According to r²SCAN, Fe2Co3 in I4/mmm has a density of states within about 0.2 eV of the Fermi energy of 0.413 states/eV per atom, a spin polarization near the Fermi level of -35.58 % and a largest atomic spin magnetic moment of 2.954 Bohr magnetons. At the PET-OMat-S (machine-learned potential) level, the Ir-Cu-Al compound IrCuAl2 in #123 (biaxial ε∥ = -3%, (100) plane) shows a strain energy per atom of 11.97 meV per atom and a mean in-plane stress (negative in compression) of -2.717 GPa. At the GGA-PBE level, thortveitite-type In2Ge2O7 (biaxial ε∥ = +1.2%, (010) plane) shows a volume of 14 A^3/atom. In the lab, unstrained In2Ge2O7 (C2/m) shows a volume of 12.73 Å³/atom (300 K, diffraction). At the PET-OMAD-S (machine-learned potential) level, ordered In0.5Ga0.5N in #115 (biaxial ε∥ = -0.5%, (001) plane) shows a strain energy per atom of 0.394 meV per atom and a mean in-plane stress (negative in compression) of -0.952 GPa. According to GGA-PBE, the strontium lead oxide SrPbO3 in #221 (same cell size and shape as SrTiO3) has a polycrystalline longitudinal sound velocity of 7.040 km s⁻¹, an aggregate shear-wave velocity VS of 3.307 km s⁻¹ and a Debye temperature ΘD from the average sound velocity of 480.8 K. At the GGA-PBEsol level, the Mn-Fe-Ni compound MnFe2Ni3 in #47 (biaxial ε∥ = +0.75%, (100) plane) shows an a-axis lattice constant of 2.443 Å, a cell length b of 3.574 Å, a lattice parameter c of 7.429 Å, a volumetric mass density of 8.776 g/cm³, an average distance from each atom to its closest neighbor of 2.443 Å and a minimum first-shell coordination distance d_min of Mn of 2.443 Å. According to GGA-PBE, ordered Ga0.5ScAl0.5BN3 in #8 (+1% [100] uniaxial strain) has a volume of 11 A^3/atom. According to r2SCAN+rVV10, PbZr3O4H6 in #225 (at a pressure of 12 GPa) has an electron effective mass of 1.07 m₀. According to MACE-MPA-0 (machine-learned potential), SnSiO4 in P2 (at 1.5 GPa) has a volume of 14 A^3/atom. At the SevenNet-l3i5 (machine-learned potential) level, ordered CoGe0.25Si0.75 in #4 shows a Hill shear modulus of 67.66 GPa and a Young's modulus (Voigt–Reuss–Hill average) of 181.1 GPa. At the PBE0@PBE level, the tin magnesium oxide Sn5MgO6 in #99 shows a computed Eg^dir of 2.651 eV. According to GGA-PBE, the vanadium rhenium arsenide V9Re4As in #194 has a volume of 15 A^3/atom. According to GGA-PBEsol, ordered Hf0.25Ti0.75O2 in #6 (biaxial ε∥ = +2%, (001) plane) has a computed Eg^dir of 2.907 eV. According to GGA-PBEsol, ordered AgIn0.5Ga0.5O2 in #12 (remark: doubtful) has a mh* (harmonic average over directions) of 0.750 m₀. According to PBE+D4, P in #64 (remark: without LO-TO splitting) has a maximum zone-center phonon frequency (no LO-TO splitting) of 463 cm-1. In experiments on it, the highest zone-centre phonon is 467 cm⁻¹ (orthorhombic A17 black phosphorus, Raman). At the rigid-ion Morse (force field) level, tausonite (SrTiO3) (biaxial ε∥ = -0.5%, (001) plane) shows a volume of 12 A^3/atom. In the lab, unstrained SrTiO3 (Pm-3m) shows a volume of 11.85 Å³/atom (diffraction).